| compound | space group | system | expt. | method | remark | result |
|---|---|---|---|---|---|---|
| CGe₂Si₂ | R3m, #160 | -2% (0001) biaxial strain | - | MACE-MPA-0 (machine-learned potential) | - | energy relative to the unstrained cell 5.079 meV/atom; mean in-plane stress, positive in tension -2.259 GPa |
| F₄HgK₂ | I4/mmm, #139 | - | - | DFT-PBEsol | - | hole mass (harmonic mean over directions) 0.845 m_e |
| O₂SeSnTi | Pmm2, #25 | - | - | DFT-PBEsol | - | volume 17.2 Å³ per atom |
| CdMgO₃Zn | P3m1, #156 | uniaxial [0001] strain of +4.5% | - | PET-OMAD-S (machine-learned potential) | - | volume 13.4 Å³ per atom |
| GeO₈SiTi₂ | Immm, #71 | - | - | DFT-PBEsol | - | computed smallest direct gap 1.142 eV |
| Al₂AsNa₂Si | P4mm, #99 | - | - | revPBE | doubtful | density of states within about 0.2 eV of the Fermi level 0.284 states/eV per atom |
| MoSeTe | - | 2D form | - | DFT-PBE | doubtful | ionization potential 4.14 eV |
| VTiO4 | Cmmm | on the lattice of GeTiO4 | - | PET-OMat-S (machine-learned potential) | - | lowest optical phonon at the zone centre (negative if imaginary) 80.29 cm⁻¹ |
| CoCuO₄Ti | Imma, #74 | - | - | DFT-PBEsol | - | energy of formation -1.82 eV per atom |
| WMoGe2Si2 | P4/mmm | - | - | MACE-MPA-0 (machine-learned potential) | - | energy of formation -0.20 eV per atom |
| Bi₂Te₃ | R-3m, #166 | - | C44 27.38 GPa (single crystal, 300 K) | SevenNet-l3i5+D3(BJ) (machine-learned potential) | - | elastic constant C44 24.57 GPa; Poisson's ratio (Hill average) 0.304 |
| Au₂MgPbSn₂ | R3m, #160 | - | - | DFT-r2SCAN | - | volume 24.7 Å³ per atom |
| Al₂AsSb | P3m1, #156 | uniaxially strained by +2% along [0001], zero transverse strain | - | DFT-r2SCAN | - | computed smallest direct gap 0.636 eV |
| zinc-blende GeSi | - | - | - | DFT-PBEsol | - | shear modulus (Hill average) 56.27 GPa; Young's modulus (Hill average) 137.3 GPa; elastic constant C11 137.7 GPa; elastic constant C12 53.57 GPa; elastic constant C44 68.39 GPa |
| AlSb | - | - | smallest direct gap 2.22 eV | rSCAN | - | computed smallest direct gap 2.025 eV |
| CdHgS₂ | P3m1, #156 | - | - | B3LYP | - | computed smallest direct gap 1.409 eV |